Calculated properties

[r2SCANh] Cs2NaInI4 in P2/m, +2% biaxial strain in the (001) plane: calculated minimum vertical band gap = 3.698 eV
[PBEsol+DMFT] alpha-TiPt: long-time d-shell moment in the paramagnet (maximum over sites) = 0.221 μB, maximum instantaneous local moment of a d shell = 1.615 μB, quasiparticle mass enhancement = 1.204
[r²SCAN] Sn5SSe3Te in R3m, -1.5% uniaxial strain along [0001]: strain energy = 5.065 meV per atom, longitudinal stress in uniaxial tension (+) or compression (−) = 0.799 GPa
[SevenNet-l3i5 (machine-learned potential)] SrPtZnAl2 in I4mm: mean atomic volume = 20.9 Å^3/atom
[PET-OMAD-S (machine-learned potential)] FeCoAl2 in Fm-3m, at 5 GPa: G_VRH = 126.2 GPa, polycrystalline Young's modulus (Hill) = 314.3 GPa, single-crystal elastic constant C11 = 326.9 GPa, single-crystal elastic constant C12 = 145.5 GPa, single-crystal elastic constant C44 = 157.4 GPa, Voigt-Reuss-Hill Poisson ratio ν_VRH = 0.246
[HSE06] Nb4N2SnS in P-6m2: DOS near EF (about ±0.2 eV) = 0.565 states/eV per atom
[CAM-B3LYP] BaSrAg2Sb2 in P-3m1: calculated minimum vertical band gap = 3.197 eV
[GGA-PBEsol] AgTaW2Mo4 in P4/mmm: enthalpy of formation = 0.21 eV per atom
[rVV10] Zr3S4Te2 in P-3m1 (remark: without LO-TO splitting): highest optical phonon frequency at Γ = 305 cm-1
[PET-MAD-S 1.6 (machine-learned potential)] Pd4AuIn in C2/m, at 9 GPa (remark: without LO-TO splitting): highest optical phonon frequency at Γ = 218 cm-1
[vdW-DF-cx] Ca3Cd2Cu2As4 in P-3m1 (remark: doubtful: it includes the strain energy of another functional's geometry): enthalpy of formation = -0.71 eV per atom
[GGA-PBEsol] NaCl-type zinc(II) selenide: longitudinal sound speed in the polycrystalline material = 4.532 km/s, transverse wave speed cT in a polycrystalline solid = 2.414 km/s, Debye temperature (elastic) = 305.0 K; vs experiment: ZnSe (F-43m): longitudinal speed of sound 4.27 km/s (298 K), transverse speed of sound 2.46 km/s, Debye temperature 278.5 K (from elastic constants, ultrasonic elastic constants at low temperature)
[HSE06+D3(BJ)] 1T-TaS2 in P-3m1: lowest zone-center optical phonon frequency (negative if imaginary) = 241.3 cm-1
[SevenNet-l3i5 (machine-learned potential)] AlB3Sb3As in Pm: incompressibility = 69 GPa
[optB88-vdW] Nb3VC2Si2 in Pm: DOS near EF (about ±0.2 eV) = 0.531 states/eV per atom
[B3PW91] LaLi2InO4 in P-3m1: calculated minimum vertical band gap = 3.708 eV